Calculated properties

[DFT (PBEsol)] monoclinic hafnium oxide [P21/c], -1% isotropic strain within the (100) plane: volume per atom = 11.2 Å³/atom; vs experiment: unstrained HfO2 (P21/c): volume = 11.53 Å³/atom (diffraction)
[DFT (PBEsol)] Co2AgPd [P2/m], alternating spin-up and spin-down (001) planes: volume per atom = 13.2 Å³/atom
[DFT-LDA] ordered InP0.5As0.5 [P-4m2]: volume per atom = 26.1 Å³/atom
[DFT (r2SCAN)] Na3As-type sodium antimonide, external pressure of 1 GPa: volume per atom = 27.7 Å³/atom; vs experiment: Na3Sb (P63/mmc) at ambient pressure: volume = 29.48 Å³/atom (diffraction)
[DFT (PBEsol)] MnFeNi2 [Pmmm], -1.5% isotropic strain within the (010) plane: volume per atom = 10.7 Å³/atom
[MACE-MPA-0 (machine-learned potential)] Cu2TlTe2 [I4/mmm], at 2 GPa: volume per atom = 24.0 Å³/atom
[rSCAN] LiLaAg2 [P4/mmm], [110] axis strained uniaxially by +0.8%: volume per atom = 23.4 Å³/atom
[MACE-MPA-0 (machine-learned potential)] GaAl3P3As [R3m], [0001] axis strained uniaxially by -1.2%: volume per atom = 21.2 Å³/atom
[rev-vdW-DF2] ordered GeTe0.5Se0.5 [Pmc21], [100] axis strained uniaxially by -3.6%: volume per atom = 25.9 Å³/atom
[DFT (PBEsol)] Sr2SnPbO6 [P4/mmm]: volume per atom = 14.3 Å³/atom
[DFT (PBE)] CoNiGeSi [Pm], +2% isotropic strain within the (001) plane: volume per atom = 13.1 Å³/atom
[PBE+D4] HgCd3S2Se2 [P3m1]: volume per atom = 27.4 Å³/atom
[DFT (PBE)] hcp Zn [P63/mmc], at 5 GPa: volume per atom = 14.4 Å³/atom; vs experiment: Zn (P63/mmc) at ambient pressure: volume = 15.21 Å³/atom (diffraction)
[MACE-MPA-0 (machine-learned potential)] ordered Ta0.5Nb0.5N [P4/mmm]: volume per atom = 11.0 Å³/atom
[DFT (PBEsol)] ZnCdSi2O6 [Cm]: volume per atom = 9.6 Å³/atom
[SevenNet-0 (machine-learned potential)] Zr2GeSiO8 [C2/m]: volume per atom = 11.0 Å³/atom